DFT results

At the GGA-PBE level, Al3P2As (P3m1) shows an electron effective mass of 0.33 electron masses.
At the SCAN level, B2 AlPd (Pm-3m) shows a computed band gap of 0.00 eV.
Experiment gives Sr (Fm-3m) a volume of 56.32 Å³/atom (diffraction). According to GGA-PBEsol, alpha-Sr has a volume of 51.8 Å³ per atom.
According to SCAN, AuTlSeTe (P3m1) (at 2 GPa) has a computed band gap of 0.00 eV.
According to DFT-LDA, Ta2NbN3 (R32) (+1.6% (10-10) biaxial strain, out-of-plane dimension fixed) has a mean distance to the nearest neighbour of 2.223 Å, a shortest distance from Nb to its first shell of neighbours of 2.232 Å and a longest distance from Nb to its first shell of neighbours of 2.245 Å.
At the GGA-PBE level, SrPbDySbO6 (F-43m) shows a volume of 14.9 Å³ per atom.
At the DFT-LDA level, Hf2Pb3C3Sn2 (R3m) (at 6 GPa) shows a lattice constant a of 3.379 Å, a lattice constant c of 58.30 Å, a density of 10.82 g/cm³, a mean distance to the nearest neighbour of 2.338 Å, a shortest distance from Pb to its first shell of neighbours of 2.157 Å and a longest distance from Pb to its first shell of neighbours of 2.217 Å.
Measurements on Al (Fm-3m) find a shear modulus of 26 GPa (typical value) and a Young's modulus of 70 GPa (bulk). At the MACE-MPA-0 (machine-learned potential) level, dhcp Al (P63/mmc) shows a shear modulus (Hill average) of 24.97 GPa, a Young's modulus (Hill average) of 67.85 GPa, an elastic constant C11 of 119.8 GPa, an elastic constant C12 of 65.59 GPa, an elastic constant C13 of 58.34 GPa and an elastic constant C33 of 117.6 GPa.